Simulation summary

- Ag4 Ba2 Se5 in C2/m, monoclinic: r²SCAN+rVV10 calculated bandgap 1.02 eV
- Ir3 Pt1 Sn4 in P6_3/mmc, hexagonal: DFT-r2SCAN E_form -0.35 eV per atom
- Al6 Co2 Mg1 O12 in I4_1/amd, tetragonal: r²SCAN+U mean atomic volume 9.5 Å³/atom
- Te2 Ti1 Tl1 in P-3m1, trigonal, (01-13) surface: DFT-r2SCAN surface energy per unit area 0.26 J m⁻²
- N9 Sr1 Th2 Zr6 in C2/m, monoclinic: DFT-r2SCAN K0 215 GPa
- Ti20Ga7Sn8 in Pmma: DFT-r2SCAN E_form -0.48 eV per atom
- Ni1 Si1 Ti1 in P-62m, hexagonal, (21-31) surface: DFT-r2SCAN surface energy per unit area 2.40 J m⁻²
- Be3 Li1 Na1 O4 in C2/m, monoclinic: DFT-r2SCAN electronic dielectric permittivity εel (r2SCAN meta-GGA) 2.55
- C4 Hf2 K1 O2 Ti3 in P-3m1, trigonal: DFT-r2SCAN K0 189 GPa
- Cs1 Hf12 N15 in P-31m, trigonal: DFT-r2SCAN mean atomic volume 15.0 Å³/atom
- As4 Ca2 Ge1 Li2 Zn1 in C2/m, monoclinic: DFT-r2SCAN E_form -0.84 eV per atom
- zirconium (Zr) in Cmcm, orthorhombic: DFT-r2SCAN D_calc 6.52 g cm⁻³, energy above the lowest-energy combination of other phases 24 meV per atom, atomisation energy per atom 5.67 eV per atom, total DOS at the Fermi energy 1.07 per eV per atom; vs measured: Zr (hcp, P63/mmc): cohesive energy 146 kcal/mol, or 6.33 eV per atom (heat of sublimation); Zr (hexagonal, P63/mmc): density 6.52 g/cm³ (single crystal, 298 K)
- trihafnium tetranitride (Hf3N4) in Fd-3m, cubic: DFT-r2SCAN E_form -1.88 eV per atom
- CsGaS2-mC64 in C2/c, monoclinic: DFT-HSE06 calculated smallest direct band-gap energy Eg,dir 3.75 eV, bandgap calculated with spin–orbit coupling (SOC) 3.75 eV
- S1 Sn4 Te3 in R3m, rhombohedral: r²SCAN+rVV10 E_form -0.30 eV per atom
- As1 C4 Hf1 Ti4 in P-6m2, hexagonal: DFT-r2SCAN mean atomic volume 11.8 Å³/atom
- A-type thulium monosilicate, He_i defect: the study of a defect (r²SCAN, against HSE06's band edges) defect formation energy at mid-gap under the most favorable growth conditions 1.16 eV, formation energy of the interstitial with the Fermi level at midgap, referenced to the pure element 1.16 eV
- Al16 Cu1 Li15 O32 in P2, monoclinic: DFT-HSE06 D_calc 2.75 g cm⁻³, energy above the lowest-energy combination of other phases 12 meV per atom
- Ag4 La3 Sn4 in Immm, orthorhombic: DFT-r2SCAN E_form -0.65 eV per atom
- tricalcium tungstate (Ca3WO6) in R-3, rhombohedral: DD-RSH-CAM with spin-orbit coupling calculated energy by which the lowest direct gap exceeds the band gap with the DD-RSH-CAM functional 0.00 eV
- Ba2 O7 Ra2 in P4/nmm, tetragonal, (001) surface: DFT-r2SCAN ionisation potential from a semi-local functional 3.68 eV, semi-local DFT electron affinity (EA) 1.48 eV
- GdSn22SbO48 in Cm: DFT-HSE06 calculated bandgap 2.80 eV
- B20 RhSi in P213, pH: 7: a Pourbaix diagram (r²SCAN, with tabulated energies of ions and oxides) Pourbaix decomposition energy at pH 7 and 0 V 1.23 eV per atom, mole fraction of constituent elements other than O and H leached or evolved as gas at 0 V, pH 7 50 %, volume of O-bearing solid corrosion products normalized to the volume of material consumed (pH 7, 0 V) 0.0
- Zr9C6As4 in R-3m: DFT-r2SCAN mean atomic volume 15.9 Å³/atom